First-principles data

Task: estimate the DFT-PBEsol result for In2HfTaSi2 (P-3m1) (remark: doubtful: it includes the strain energy of another functional's geometry).
Answer: formation energy 0.14 eV per atom

Q: What does PBE+D3(BJ)-ATM give for ordered In0.25Sc0.75N (P-6m2) (+1.5% shear, axes [11-20] and [0001])?
A: The hole mass (harmonic mean over directions) is 0.303 m_e, the energy relative to the unstrained cell is 1.061 meV/atom and the shear stress is 1.659 GPa.

Task: estimate the DFT-PBE result for ordered Sc0.5In0.5N (R-3m) (under uniaxial strain of +0.75% in the [0001] direction).
Answer: static dielectric constant 51.0

Task: estimate the RPBE result for AgPd2Sn (F-43m).
Answer: volume 17.8 Å³ per atom

Q: What does Stillinger-Weber (force field) give for ordered CdS0.1Se0.9 (Cm) (+4.5% shear, axes [010] and [100])?
A: The energy relative to the unstrained cell is 5.893 meV/atom and the shear stress is 1.514 GPa.

Task: estimate the DFT-PBEsol result for ordered Cd1.5Mg1.5P2 (P-42m) (remark: doubtful: it includes the strain energy of another functional's geometry).
Answer: formation energy -0.16 eV per atom

Task: estimate the rev-vdW-DF2 result for Y2Se3 (Pnma) (+2% biaxial strain in the (001) plane).
Answer: volume 24.7 Å³ per atom

Q: What does DFT-PBEsol give for ordered Mg0.5Zn0.5Te (R3m)?
A: The static dielectric constant is 9.8.

Q: What does DFT-PBEsol give for W2CoB2 (Immm)?
A: The longest distance from B to its first shell of neighbours is 2.064 Å.

Q: What does DFT-PBE give for a free-standing 2D crystal of AsSbSeTe2?
A: The lowest optical phonon at the zone centre (negative if imaginary) is 32.61 cm⁻¹.

Q: What does DFT-PBEsol give for ordered Rb0.5K0.5Au (Fm-3m) (2 GPa) (remark: without LO-TO splitting)?
A: The highest zone-center phonon is 125 cm⁻¹.

Q: What does DFT-PBEsol give for ZnHg3SeTe3 (P4/mmm)?
A: The density of states within about 0.2 eV of the Fermi level is 0.487 states/eV per atom.

Task: estimate the PBE0@PBE result for Cd2ZnSe3 (I-4m2).
Answer: calculated band gap 2.16 eV
Measurements on Cd2ZnSe3 (alloy, P63mc) find a band gap of 1.99 eV (295 K, photoluminescence).

Task: estimate the PET-OMat-S (machine-learned potential) result for WMoRuCo (Pmmm).
Answer: volume 14.0 Å³ per atom

Q: What does revPBE give for NiMn (P4/mmm)?
A: The magnetic moment is 0.00 μB per atom.

Q: What does MACE-MPA-0 (machine-learned potential) give for Fe (I4/mmm) (+1.2% uniaxial strain along [001]) (remark: doubtful)?
A: The energy relative to the unstrained cell is 0.356 meV/atom and the uniaxial stress, positive in tension is 0.930 GPa.

Q: What does GLLB-SC give for rutile GeO2 (P42/mnm)?
A: The calculated smallest direct gap is 2.955 eV.
Experimentally, it has an optical gap of 5.35 eV (rutile, direct-allowed transition).

Task: estimate the PET-OMat-S (machine-learned potential) result for germanium.
Answer: Vickers hardness (empirical estimate) 6.301 GPa, longitudinal speed of sound in a polycrystal 4.703 km/s, transverse speed of sound in a polycrystal 2.881 km/s and elastic Debye temperature 328.3 K
Measurements on Ge (Fd-3m) find a Knoop hardness of 7.65 GPa (diamond, 300 K), a longitudinal speed of sound of 5.41 km/s, a transverse speed of sound of 3.1 km/s (293 K) and a Debye temperature of 360 K (diamond type).

Q: What does rVV10 give for YIn2GaO6 (P-6m2) (remark: doubtful)?
A: The hole mass (harmonic mean over directions) is 2.071 m_e.

Task: estimate the rigid-ion Morse (force field) result for BST50 (Fm-3m) ((111) plane strained biaxially by -3%).
Answer: energy relative to the unstrained cell 28.67 meV/atom and mean in-plane stress, positive in tension -12.98 GPa

Task: estimate the DFT-r2SCAN result for In2Al3P2As3 (R3m) (8 GPa).
Answer: lattice constant a 3.951 Å, lattice constant c 48.64 Å, density 4.525 g/cm³, mean distance to the nearest neighbour 2.391 Å, shortest distance from As to its first shell of neighbours 2.367 Å and longest distance from As to its first shell of neighbours 2.557 Å

Task: estimate the MACE-MPA-0 (machine-learned potential) result for B5NP4 (R3m).
Answer: elastic constant C44 85.19 GPa, Poisson's ratio (Hill average) 0.283, Vickers hardness (empirical estimate) 13.21 GPa, longitudinal speed of sound in a polycrystal 9.762 km/s, transverse speed of sound in a polycrystal 5.369 km/s and elastic Debye temperature 813.6 K

Task: estimate the MACE-MPA-0 (machine-learned potential) result for ordered SnS1.25Se0.75 (R3m).
Answer: bulk modulus 35 GPa

Task: estimate the DFT-PBE result for manganese diselenide (Pa-3) (magnetic moments reversed on every other (001) plane).
Answer: volume 17.6 Å³ per atom

Q: What does DFT-PBE give for NaHHf2O5 (Cm)?
A: The electron effective mass is 0.62 electron masses.

Q: What does PET-MAD-S 1.6 (machine-learned potential) give for cubic lanthanum oxide (Ia-3) (remark: without LO-TO splitting)?
A: The highest zone-center phonon is 504 cm⁻¹.
In the lab, La2O3 (P-3m1) shows a highest zone-centre phonon of 408 cm⁻¹ (single crystal, Raman spectroscopy).

Q: What does DFT-PBEsol give for CuMnO2 (P-1) (+4.5% biaxial strain in the (001) plane, other dimensions held) (remark: doubtful)?
A: The hole mass (harmonic mean over directions) is 3.722 m_e.

Task: estimate the MACE-MPA-0 (machine-learned potential) result for a sheet of BiSbSe3 (+4% biaxial strain in its plane) (remark: without LO-TO splitting).
Answer: highest zone-center phonon 203 cm⁻¹

Q: What does SevenNet-0 (machine-learned potential) give for Li2NbSe2 (Fmm2)?
A: The volume is 21.3 Å³ per atom.

Task: estimate the vdW-DF-cx result for MoSiC2 (P-4m2).
Answer: volume 11.9 Å³ per atom

Q: What does DFT (LDA) give for a free-standing 2D crystal of ordered InTe0.5Se0.5 (uniaxial strain εyy = +1%, y in-plane and ⊥ shortest lattice vector) (remark: doubtful)?
A: The electron affinity is 4.37 eV.

Q: What does DFT-PBE give for ordered Ga0.5In0.5Sb (P3m1) (remark: doubtful)?
A: The elastic constant C44 is 18.72 GPa, the Poisson's ratio (Hill average) is 0.260, the Vickers hardness (empirical estimate) is 3.445 GPa, the longitudinal speed of sound in a polycrystal is 3.643 km/s, the transverse speed of sound in a polycrystal is 2.075 km/s and the elastic Debye temperature is 212.9 K.